Computed values

When zinc incorporated on the indium sublattice (site 1 of 2) in trigonal GaInAs₂ (P3m1) (1 in 8) is calculated with DFT (LDA), the calculated energy gap between occupied and unoccupied states is 0.000 eV. We ran DFT-PBE on orthorhombic HfZrTi₂O₈ (C222) and found that its ΔE_mix vs. I4̄m2 HfTiO₄ and I4̄m2 ZrTiO₄ is 0.298 meV per atom. We ran DFT-PBE on the (110) surface of fergusonite YNbO4 (C2/c) (9.5 Å film) and found that its E_vac − E_CBM is 1.86 eV. When the (112̄0) delafossite AgAlO₂ surface (R3̄m) (8.7 Å film) is calculated with DFT-PBE, the calculated VBM–CBM gap is 1.40 eV. In experiments on bulk AgAlO2 (3-layer polytype, R-3m), the band gap is 3.2 eV (powder, diffuse reflectance). We ran DFT-PBEsol on a neutral tin antisite on the zinc site in orthorhombic CdZnSnO₄ (Imma) (28-atom cell) and found that its calculated energy gap between occupied and unoccupied states is 0.000 eV. When the (010) orthorhombic Ti₃CN₂ surface (Cmmm) (19.1 Å film) is calculated with rev-vdW-DF2 (remark: doubtful: it includes the strain energy of another functional's geometry), the surface formation energy is 1.87 J m-2. When C substituting for N (next to 1 Ge and 2 Si) in GeSi5N8 (I-4) (1 in 16) is calculated with DFT (LDA), the total magnetic moment per cell is 1 μ_B and the largest local magnetic moment (spin contribution) is 0.225 μ_B. When perovskite LaInO₃ is calculated with MACE-MPA-0+D3(BJ) (machine-learned potential), the volume is 14.1 Å³ per atom. In the lab, it shows a volume of 13.97 Å³/atom (295 K, diffraction). When an atomically thin sheet of monoclinic SiP (C2/m) (2 layers) is calculated with DFT (LDA), the ionisation energy is 5.51 eV. When a sheet of GaTe (R3m) (1 layer) is calculated with r2SCAN+rVV10, the E_vac − E_CBM is 3.77 eV. When molybdenum incorporated on the hafnium sublattice (next to 3 C and 3 N) in rhombohedral Hf₂CN (R3̄m) (under -0.5% of biaxial strain in the (0001) plane ({111} on the underlying cubic axes), 1 in 16) is calculated with DFT-PBE, the electronic DOS in a window of about ±0.4 eV centered on the Fermi energy is 0.253 states/eV per atom. We ran DFT (LDA) on indium incorporated on the silicon sublattice in orthorhombic SiS₂ (Ibam) (1 in 16) (remark: doubtful) and found that its total magnetic moment per cell is 0.331 μ_B and its largest local magnetic moment (spin contribution) is 0.041 μ_B. We ran DFT (LDA) on the (111) surface of cuprite-type Ag2O (Pn-3m) (8.0 Å film) and found that its surface formation energy is 0.74 J m-2. When a neutral vacant magnesium site in trigonal MgGeN₂ (P3m1) (36-atom cell) is calculated with DFT-PBEsol (remark: doubtful), the total magnetic moment per cell is 2 μ_B. We ran DFT-PBE on neutral carbon in an interstitial position in orthorhombic WMo₃N₂ (Pmm2) (24-atom cell) and found that its electronic DOS in a window of about ±0.4 eV centered on the Fermi energy is 0.527 states/eV per atom. When triclinic TeSe₂ (P1) is calculated with DFT-PBEsol, the enthalpy of mixing ΔH_mix with respect to pure P3121 tellurium and P3121 selenium is -23.41 meV per atom.